Task: estimate the r²SCAN+rVV10 result for monoclinic La4PdNiO8 (C2/m, no. 12) (remark: not the ground state).
Answer: density of states within about 0.4 eV of the Fermi level 0.061 states/eV per atom, spin polarisation near the Fermi level 12.19 % and largest spin moment on one atom 1.549 μB

Q: What does PBEsol+D3(BJ) give for hexagonal Cd2AsF (P-6m2, no. 187) (remark: doubtful: it includes the strain energy of another functional's geometry)?
A: The formation energy is -0.64 eV/atom.

Task: estimate the DFT-r2SCAN result for tetragonal perovskite BaTiO3.
Answer: volume 12.9 Å³/atom
Experimentally, it has a volume of 12.81 Å³/atom (298 K, diffraction).

Task: estimate the DFT-r2SCAN result for monoclinic ordered Ge0.5Si0.5O2 (P21/c, no. 14).
Answer: shortest distance from Ge to its first shell of neighbours 1.858 Å and longest distance from Ge to its first shell of neighbours 1.888 Å

Task: estimate the DFT-PBEsol result for Mg3ZnO4 (Cmmm).
Answer: density 4.447 g/cm³, mean distance to the nearest neighbour 2.103 Å, lattice constant a 5.971 Å, lattice constant b 8.453 Å, lattice constant c 2.993 Å and shortest distance from Zn to another atom 2.133 Å

Task: estimate the DFT-PBE result for HfTaSi (Amm2) (+3% uniaxial strain along [010], other dimensions held).
Answer: mean distance to the nearest neighbour 2.804 Å, shortest distance from Ta to its first shell of neighbours 2.724 Å and longest distance from Ta to its first shell of neighbours 2.998 Å

Q: What does PBE+D4 give for Al4Sb3Bi (P-4m2)?
A: The elastic constant C13 is 37.96 GPa, the elastic constant C33 is 76.86 GPa, the elastic constant C44 is 37.01 GPa, the Poisson's ratio (Hill average) is 0.262, the longitudinal speed of sound in a polycrystal is 4.371 km/s and the transverse speed of sound in a polycrystal is 2.484 km/s.

Q: What does DFT-PBEsol give for tetragonal LiH2N (biaxial ε∥ = -1.5%, (110) plane)?
A: The energy relative to the unstrained cell is 0.689 meV/atom and the mean in-plane stress, positive in tension is -0.956 GPa.

Q: What does DFT-PBE give for tetragonal GaAl2SbAs2 (I-4m2, no. 119) (under 4 GPa pressure) (remark: doubtful)?
A: The static dielectric constant is 13.4.

Task: estimate the CHGNet 0.3.0 (machine-learned potential) result for tetragonal TaWMo2Si8 (I-4m2, no. 119) (biaxial ε∥ = +2%, (001) plane).
Answer: volume 14.1 Å³/atom

Q: What does r²SCAN0 give for monoclinic ZrHfSiO6 (P2, no. 3)?
A: The calculated smallest direct gap is 7.419 eV.

Q: What does DFT-r2SCAN give for TiP-type MoC (same cell size and shape as MoN) (remark: doubtful)?
A: The density of states at the Fermi level is 0.318 states/eV per atom.